Formula, Space group, Case, Method, Remark, Result, measured
IrO2, P42/mnm, "(100) surface, 9.0 Å film", DFT (PBEsol), -, surface energy 2.27 J/m^2, -
LaPtGe2, Cmcm, "(001) surface, 11.0 Å film", r2SCAN+SOC, -, density of states within about 0.2 eV of the Fermi energy 0.482 states/eV per atom, -
chalcopyrite AgAlS2, -, "vanadium replacing Al, 1/8 substitution", DFT-LDA, -, total magnetic moment per cell 2 μ_B; max. atomic spin moment ms 1.903 μ_B, -
BaCsH6Ir, F-43m, "(1 1 0) surface, film thickness 11.7 Å", vdW-DF3-opt1, -, E_vac − E_VBM 4.17 eV, -
BrCuH6N2, C2/c, "Zn replacing Cu (ZnCu), 1/4 substitution", r2SCAN+D3(BJ), -, average bond length at the dopant site (2 nearest neighbors) 2.208 Å; ΔV/V (per-atom volumes) 0.120 %, -
BaSr2Zn, -, "(110)-oriented slab, thickness t ≈ 8 Å (ordered-cell indices), K substitution at the outermost Ba sites", DFT (PBEsol), -, work function 2.54 eV, -
AlMo6Ti, C2/m, "neutral vacant Mo site (VMo) (next to 3 Al, 10 Mo and 1 Ti), supercell of 24 atoms", DFT (PBEsol), -, density of states within about 0.4 eV of the Fermi energy 0.787 states/eV per atom, -
Ir2NiPd, R-3m, "(11-20) surface, film thickness 8.1 Å", vdW-DF-cx, -, work function 4.57 eV, -
O4TiV, Pmma, -, PBEsol+DMFT, -, largest local d moment surviving at long times in the paramagnet 0.909 μ_B; largest instantaneous d-shell moment m_inst 1.551 μ_B; mass enhancement factor 4.027, -
F6HgNa3, R3, "Au replacing Hg (AuHg), 1/4 substitution", DFT (PBEsol), "doubtful: the average over energy may be far from the value at the Fermi level itself, and can even change the other way", density of states within about 0.4 eV of the Fermi energy 0.516 states/eV per atom, -
Ge3La2Zn6, P-62m, "Al replacing Zn (AlZn) (7-fold site), 1/18 substitution", r2SCAN meta-GGA, -, density of states within about 0.4 eV of the Fermi energy 0.204 states/eV per atom, -
In7Sn5, Pmm2, "Al substituting for Sn (next to 6 In and 6 Sn), 6.67% Al", r2SCAN+SOC, -, density of states within about 0.4 eV of the Fermi energy 0.453 states/eV per atom, -
Au2BaGaGe, Cmme, "Sn replacing Ga (SnGa), 1/6 substitution", r2SCAN meta-GGA, -, a 6.568 Å; cell length b 6.536 Å; lattice parameter c 10.70 Å; average bond length at the dopant site (4 nearest neighbors) 2.768 Å; ΔV/V (per-atom volumes) 1.233 %, -
BrOSc, -, "neutral vacant Br site (VBr) in a sheet, supercell of 24 atoms", DFT-LDA, doubtful, E_vac − E_VBM 4.35 eV, -
GeOSr3, Pnma, -, DFT (PBEsol), -, average volume per atom 25.2 A^3/atom, volume = 25.73 Å³/atom (diffraction)
AuLa4Pt3, Pm-3m, -, TASK, -, density of states within about 0.4 eV of the Fermi energy 0.437 states/eV per atom, -
N4Ti2Zr, Cmcm, -, HISS, -, density of states within about 0.4 eV of the Fermi energy 0.015 states/eV per atom, -
MoReS3Te, Pm, "ultrathin sheet, 3-layer slab", vdW-DF2, doubtful, work function 4.16 eV, -
InN8Sc5Y2, P4/mmm, -, HSE06 hybrid DFT, -, computed largest energy gap near the Fermi level 1.204 eV; computed highest occupied to lowest unoccupied eigenvalue gap 1.204 eV, -
Pt12GaSn3, P4/mmm, -, r2SCAN meta-GGA, -, density of states within about 0.4 eV of the Fermi energy 0.378 states/eV per atom, -
β-GaSe, P63/mmc, "Ta replacing Se (TaSe), 1/16 substitution", r2SCAN+D3(BJ), -, a 3.759 Å; lattice parameter c 15.37 Å; average bond length at the dopant site (3 nearest neighbors) 2.669 Å; ΔV/V (per-atom volumes) -4.815 %, -
Ga4O7Sr, C2/c, "Br replacing O (BrO) (site 4 of 4), 1/14 substitution", r2SCAN meta-GGA, -, a 13.86 Å; cell length b 9.423 Å; lattice parameter c 5.735 Å; average bond length at the dopant site (3 nearest neighbors) 2.703 Å; ΔV/V (per-atom volumes) 4.571 %, -
Ba2S3SeTi, Immm, "(0 1 0) surface, film thickness 4.9 Å", DFT (PBEsol), -, E_vac − E_VBM 4.59 eV, -
InTeH, P1, "Zr substituting for In (site 2 of 2), 1 in 8", PBEsol+SOC, -, total magnetic moment per cell 0.997 μ_B; max. atomic spin moment ms 0.464 μ_B; largest magnitude of the atomic orbital moment μL 0.039 μ_B, -
Mg2RhAl3, P63/mmc, "(10-10) surface, 4.5 Å film", r2SCAN meta-GGA, -, mean nearest-neighbour (NN) spacing 2.696 Å; geometric slab thickness excluding atomic radii 3.102 Å; shortest interatomic distance 2.598 Å, -
NdTe3, Cmcm, "sheet, 1 layer", HSE06+D3(BJ), -, net magnetization 0.75 μB/atom, -
Mg2InSbN4, Pmn21, "Cu substituting for Mg, 1 in 8", DFT (PBEsol), -, total magnetic moment per cell 1 μ_B; max. atomic spin moment ms 0.461 μ_B, -
CuIn3Pd12, P4/mmm, -, r2SCAN-L, -, density of states within about 0.4 eV of the Fermi energy 0.786 states/eV per atom, -
Ba2Cu6P3, P-62m, -, HSE06 hybrid DFT, -, density of states within about 0.4 eV of the Fermi energy 0.132 states/eV per atom, -
C2HfN2Nb3, Cm, "(0 1 0) surface, film thickness 6.1 Å", DFT (PBEsol), -, work function 4.00 eV, -
PbSe5Sr4, I4/m, "(1 0 0) surface, film thickness 9.8 Å", HISS+SOC, -, computed electronic band gap 2.23 eV, -
Fe6Si6Y, P6/mmm, "Ga replacing Si (GaSi) (site 2 of 3), 1/18 substitution", DFT (PBEsol), -, ΔE_sub 0.58 eV, -